Simulation summary

lacunar spinel GaNb4S8 | DFT-PBE | cell length a: 10.072 Å [measured: a = 10.02 Å (X-ray diffraction)]
Heusler Pd2ZrAl in Fm-3m | vdW-DF2 | cell length a: 6.606 Å [measured: a = 6.39 Å (L2_1, polycrystal, powder XRD Rietveld)]
C14 Laves phase TaFe2 | B3LYP | cell length a: 4.976 Å | unit-cell edge length c: 8.013 Å [measured: a = 4.825, c = 7.875 Å (polycrystal, Guinier powder XRD)]
trichromium dicarbide in Pnma | revTPSS | bulk modulus K: 345 GPa [measured: bulk modulus 292 GPa (powder, synchrotron XRD in a diamond anvil cell to 44.5 GPa)]
greenockite (cadmium monosulfide) | BLYP | cell length a: 4.272 Å | unit-cell edge length c: 6.968 Å [measured: a = 4.13, c = 6.74 Å (wurtzite, 300 K)]
nickelous sulfate in Cmcm | revPBE | spin magnetic moment of Ni: 1.60 μ_B [measured: ordered moment 2.1 μB (orthorhombic, for Ni, 4.2 K)]
rutile manganous fluoride | DFT-HSE06 (remark: the highest of several in any direction) | wavenumber of the LO mode at the zone centre: 484 cm⁻¹
monoclinic potassium ytterbium double tungstate | AM05 | magnetization M: 0.1 μ_B/atom
vanadium oxymonochloride in Pmmn | HSEsol | ΔEf: -2.4 eV/atom [measured: formation enthalpy -144 kcal/mol (298 K)]
Pb7O4(BO3)Br3 in C2/c | vdW-DF2 | ΔEf: -1.5 eV/atom
Ti2AlN MAX phase | BLYP | elastic constant C33: 259 GPa | elastic constant C44: 112 GPa | elastic constant C66: 108 GPa
Tl4Nb2S11 in P-1 | r²SCANh | calculated band gap Eg: 2.0 eV
La3LuSe6 in Pnnm | vdW-DF3-opt2 | cell length a: 14.631 Å | cell parameter along the b axis: 17.611 Å | unit-cell edge length c: 4.157 Å [measured: a = 14.62, b = 17.574, c = 4.154 Å (193 K, diffraction, on the paper's own axes)]
K3Mo10O30 in C2/m | PBE+D3 | cell length a: 18.513 Å | cell parameter along the b axis: 7.554 Å | unit-cell edge length c: 10.040 Å | unit-cell angle β: 118.65 degrees
B2 titanium nickelide | optB88-vdW | magnetization M: 0.0 μ_B/atom
monoclinic sodium nickel dioxide | r²SCANh | shear modulus of a randomly oriented polycrystal: 86.2 GPa | Young's modulus (isotropic average): 213 GPa | isotropic Poisson's ratio: 0.236 | elastic constant C11: 229 GPa | elastic constant C12: 77.9 GPa | elastic constant C13: 61.8 GPa
phenakite-type dilithium tetrafluoroberyllate | DFT-r2SCAN | ΔEf: -3.3 eV/atom [measured: formation enthalpy -544.25 kcal/mol, or -3.3716 eV/atom (298 K)]
tetraindium triselenide in Pnnm | DFT-r2SCAN | atomisation energy per atom: 3.02 eV/atom
AlB2-type scandium diboride | rev-vdW-DF2 | shear modulus of a randomly oriented polycrystal: 198 GPa | Young's modulus (isotropic average): 444 GPa | isotropic Poisson's ratio: 0.121 | elastic constant C11: 501 GPa | elastic constant C12: 50.3 GPa | elastic constant C13: 71.5 GPa [measured: Young's modulus 480 GPa (experiment quoted from Levchenko et al.)]
cementite (triiron carbide) in Pnma | r²SCAN+rVV10 | ΔEf: 0.1 eV/atom [measured: formation enthalpy 0.065 eV/atom (298 K)]
trirutile cobalt(II) antimonate | r²SCAN+U | ΔEf: -1.6 eV/atom
C15 HfCo2 in Fd-3m | PBE+D3 | cell length a: 6.808 Å [measured: a = 6.896 Å (C15, 298 K)]
RuGa2 in Fddd | PET-MAD (a learned potential that was trained on r²SCAN), at its own relaxed structure and not DFT's | ΔEf: -0.4 eV/atom [measured: formation enthalpy -123 kJ/mol (powder, high-temperature direct synthesis calorimetry)]
rubidium tetrachloroaurate(III) in C2/c | r²SCAN+D4 | calculated Eg^dir: 2.22 eV
Li2PbGeS4 in I-42m | PBE0 | calculated band gap Eg: 3.7 eV [measured: band gap 2.41 eV]
lithium aluminium oxide in P41212 | vdW-DF3-opt2 | ΔEf: -2.9 eV/atom [measured: formation enthalpy -1188 kJ/mol (298.15 K, isoperibol solution calorimetry)]
NaCl-type strontium monoselenide | LAK (remark: without LO-TO splitting) | top zone-centre optical mode: 138 cm⁻¹ [measured: zone-centre TO phonon 141 cm⁻¹]
EuCdGeSe4 in Ama2 | r²SCAN0 | calculated band gap Eg: 2.9 eV [measured: band gap 2.25 eV]
Ba4Ru3O10 in Cmce | r²SCANh | ΔEf: -2.2 eV/atom
K3NaSn3Se8 in P4/nbm | DFT-HSE06 | cell length a: 8.315 Å | unit-cell edge length c: 13.815 Å
awaruite (FeNi3) | DFT-PBE | ΔEf: -0.1 eV/atom
KAg2SbS4 in I-42m | PBE0 | calculated Eg^dir: 3.05 eV